Computed values

| Formula | Space group | Functional | Remark | Result | experiment |
|---|---|---|---|---|---|
| CoPt | Pmma | WC | not the ground state | average DOS within approximately ±0.4 eV of the Fermi level 1.514 states/eV per atom; maximum atom-resolved spin moment 1.896 μB | CoPt (P4/mmm): ordered moment 1.7 μB (powder, for Co, neutron diffraction) |
| Ni8Ga | I4/mmm | DFT-r2SCAN | - | E_f -0.1 eV atom⁻¹ | - |
| zirconium titanium molybdenum sulfide (ZrTiMo2S8) | Cm, #8 | DFT (LDA) | - | average DOS within approximately ±0.4 eV of the Fermi level 0.612 states/eV per atom | - |
| hafnium tantalum oxide (Hf3TaO) | Pm-3m, #221 | SOGGA | - | lowest optical-branch frequency at the BZ center (negative for an imaginary mode) 121.4 1/cm | - |